BeCdSeTe [Pmm2], +1.5% [001] uniaxial strain, lateral dimensions fixed | PBEsol0 | computed smallest direct gap: 2.330 eV
TaIrZn [Imm2], lattice fixed to that of TaIrAu | HSE06 hybrid DFT | computed band gap: 0.00 eV
BiPS [P1] | r²SCAN+D3(BJ) (remark: doubtful: the cells may differ in a second way, such as a distortion that only some of them made, so their differences needn't come from the stated change) | lattice constant a: 4.388 Å | lattice constant b: 5.804 Å | lattice constant c: 6.906 Å | density: 5.935 g/cm³ | mean distance to the nearest neighbour: 2.311 Å | mean distance from Bi to its 2 nearest neighbours: 2.679 Å
TlSe-type In0.5Ga0.5Se | HSE06 hybrid DFT | formation energy: -0.61 eV per atom
Pd3Ga2B [Pmm2] | r²SCAN-L | density of states within about 0.2 eV of the Fermi level: 0.338 states/eV per atom
Bi3AlSe6 [R3m] | GFN1-xTB (tight binding) | bulk modulus: 43 GPa
WPtCu [P4/nmm] | AM05 | formation energy: -0.16 eV per atom
GaS [R-3m] | DD-RSH-CAM | computed smallest direct gap: 2.967 eV; vs experimental value: GaS (3-layer polytype, R-3m): band gap 2.55 eV (film, room-temperature photoluminescence)
RaCd2P2 [P-3m1] | AM05+SOC | hole mass (harmonic mean over directions): 0.130 m_e
Ga5AlN6 [Cmmm], biaxial ε_∥ = -2%, (001) plane | r2SCAN meta-GGA | longest distance from Al to its first shell of neighbours: 2.137 Å | strain normal to the (001) plane: 2.060 %
K4IClBr2 [I-4], +1.5% biaxial strain in the (001) plane | DFT (PBEsol) | lowest optical phonon at the zone centre (negative if imaginary): 33.89 cm⁻¹ | mean electronic relative permittivity: 2.131 | long-wavelength refractive index (mean over directions): 1.460 | birefringence (extraordinary less ordinary index): -0.006
Sr4La2AlInO2 [I4/mmm] | HISS (remark: without LO-TO splitting) | highest zone-center phonon: 350 cm⁻¹